formula	symmetry	case	method	remark	result	experimental value
Mg2ZnS3	P3m1	-	MACE-MPA-0 (machine-learned potential)	-	K0 60 GPa	-
Sn4SSeTe2	P2/m	in the Pb4SSeTe2 lattice	DFT-PBE	-	calculated VBM–CBM gap 0.00 eV	-
SrAg2As2	P4/nmm	-	DFT-PBEsol	-	wavenumber of the lowest-lying optical phonon at the Brillouin zone centre (negative if imaginary) 44.08 1/cm	-
ordered Ga0.5Al0.5	C2/m	biaxial ε∥ = +3%, (001) plane	LAK	doubtful: the k-mesh, or the interpolation on it, may be too coarse	DOS near EF (about ±0.2 eV) 0.346 states/eV per atom	-
AgAl	R-3m	biaxial ε∥ = +1.2%, (0001) plane	DFT-PBE	-	calculated VBM–CBM gap 0.00 eV	-
Li2VNbO6	R3	-	DFT-PBE	doubtful	electron band mass 2.46 m_0	-
Ba2Ca3FeAl8	R3m	-	DFT-PBE	-	formation enthalpy -0.18 eV/atom	-
RbTcO4	I41/a	external pressure of 3 GPa	DFT-PBEsol	doubtful	hole effective mass (harmonic mean over directions) 4.167 m_0	-
Pb2ZrTiO6	Pmm2	-	RPBE	doubtful: it relaxed to a cell whose proportions differ from the given one's by over 8%	formation enthalpy -2.33 eV/atom	-
InSbPAs	Pmm2	biaxial ε∥ = +1.5%, (010) plane	DFT-PBEsol	-	DOS near EF (about ±0.2 eV) 0.262 states/eV per atom; E(ε) − E(0) 2.423 meV per atom; average in-plane normal stress (+ tensile, − compressive) 1.042 GPa	-
In4GaAs2Sb3	R3m	-	PET-OMAD-S (machine-learned potential)	-	elastic stiffness c44 19.08 GPa	-
MgPbO2	P4/nmm	[001] axis strained by +1.6%, remaining dimensions unchanged	GW (G₀W₀@PBE)	-	calculated VBM–CBM gap 2.77 eV	-
MgPb3O4	I4mm	-	GLLB-SC	-	electron band mass 0.51 m_0	-
ordered Zr0.5Hf0.5Si	Pmmm	in the ZrTaSi2 lattice	DFT-PBE	-	DOS near EF (about ±0.2 eV) 0.439 states/eV per atom; average Fermi velocity 4.549 10⁵ m/s	-
fct PtFe	-	-	DFT-PBE	-	DOS near EF (about ±0.2 eV) 0.672 states/eV per atom; average Fermi velocity 5.024 10⁵ m/s; spin polarisation near the Fermi level -41.08 %; largest local spin magnetic moment μ_spin 2.944 μB	ordered moment = 2.8 μB (for Fe, by neutron diffraction, on a bulk sample)
ZrSe2	-	freestanding sheet	DFT (LDA)	-	ionization potential (IP) 5.66 eV	-